B7P2As3Sb2 [R3m], (11-20) in-plane biaxial strain of +3.6% by HSE -> computed E_gap 0.68 eV
1T-titanium disulphide by HSEsol -> computed E_gap 0.52 eV; vs experimental value: band gap = 0.3 eV (give or take 0.1, an indirect gap, at an unstated temperature, by angle-resolved photoemission, on a nearly stoichiometric sample)
ScIrGa2 [Cmcm], -3% [010] uniaxial strain by r²SCAN -> density of states within about 0.2 eV of the Fermi energy 0.518 states/eV per atom, energy relative to the unstrained structure 6.986 meV per atom, uniaxial tensile stress (negative in compression) -4.268 GPa
WAu5 [Cmmm], in the unit cell of WIr5 by DFT-LDA -> density of states within about 0.2 eV of the Fermi energy 0.914 states/eV per atom
FrKI2 [R-3m], (0001) in-plane biaxial strain of -1.5% by PET-MAD-S 1.6 (machine-learned potential) -> energy relative to the unstrained structure 0.749 meV per atom, average in-plane stress (tensile positive) -0.152 GPa
4H-carborundum by PET-OMAD-S (machine-learned potential) -> V/N 10.4 Å3/atom; vs experimental value: SiC (R3m): volume = 10.33 Å³/atom (diffraction)
Hf2Ta3NbN6 [P-6m2] by PET-OMAD-S (machine-learned potential) -> V/N 10.7 Å3/atom
MnP-type tungsten monophosphide by DFT-LDA -> V/N 14.1 Å3/atom; vs experimental value: volume = 14.39 Å³/atom (diffraction)
KB3S5 [P1], +2.4% uniaxial strain along [010] by HSE -> V/N 21.7 Å3/atom
Mg3Al2O6 [R3m], on the lattice of Mg3Ga2O6 by r²SCAN -> computed E_gap 4.10 eV
Ti6Al2C [P-62m] by r²SCAN -> formation energy per atom -0.42 eV/atom
TaPdCu [P-6m2] by EAM (force field) -> c44 24.46 GPa, Poisson's ratio (Hill) 0.381, polycrystalline longitudinal sound velocity 4.090 km s⁻¹, shear sound speed (polycrystalline) 1.792 km s⁻¹, Debye characteristic temperature from elastic data 242.4 K